Calculated properties

With r2SCAN+SOC, we obtain for Nb2V3Mo [R-3m] (-3% biaxial strain in the (0001) plane) a strain energy of 26.26 meV atom⁻¹ and an average in-plane stress (tensile positive) of -9.130 GPa.
With PBEsol+DMFT, we obtain for Fe3 In1 [No. 223] (in the Fe3Cd lattice) a largest screened d-shell local moment in the paramagnetic phase of 2.075 Bohr magnetons and a largest instantaneous d-shell moment m_inst of 2.493 Bohr magnetons.
With optB88-vdW, we obtain for Ge3 Ni1 Pd3 Ti2 [No. 38] (ε_biax = -2.25% in the (001) plane) a DOS near EF (about ±0.2 eV) of 0.928 states/eV per atom.
Calculations on Fe1 Mg1 Sc2 [No. 123] (+2% biaxial strain in (001), no Poisson relaxation) with revTPSS yield a DOS near EF (about ±0.2 eV) of 0.423 states/eV per atom, a strain energy of 7.428 meV atom⁻¹ and an average in-plane stress (tensile positive) of 3.747 GPa.
With PBEsol+SOC, we obtain for Ag2 Co1 I4 [No. 111] (↑↑↓) a net magnetic moment μ of 0.14 μ_B/atom.
Calculations on C1 Si1 Ti1 W1 [No. 160] with AM05 yield a DOS near EF (about ±0.2 eV) of 0.728 states/eV per atom and an average electron speed at the Fermi level of 3.800 10⁵ m/s.
Calculations on CrB-type VB [Cmcm] with LDA yield a DOS near EF (about ±0.2 eV) of 0.311 states/eV per atom and an average electron speed at the Fermi level of 3.985 10⁵ m/s.
With HSE06, we obtain for Hf1 Rh1 [No. 51] an average volume per atom of 17.3 A^3/atom. Measurements on Hf1 Rh1 (Pm-3m) find a volume of 16.80 Å³/atom (diffraction).
Calculations on Mg3Cu2O5 [Immm] with PBEsol yield a DOS near EF (about ±0.2 eV) of 0.219 states/eV per atom.
With PET-OMat-S (machine-learned potential), we obtain for Cr3 Ge5 Se2 Te6 [No. 8] (remark: without LO-TO splitting) an ω_max(Γ) of 195 1/cm.
With r2SCAN, we obtain for Br1 Cl14 P3 [No. 87] (-1% axial strain in the [110] direction) an electron effective mass m* of 0.86 mₑ.
Calculations on Cl6 K1 La1 Li2 [No. 146] with HSE06 yield an average volume per atom of 26.0 A^3/atom.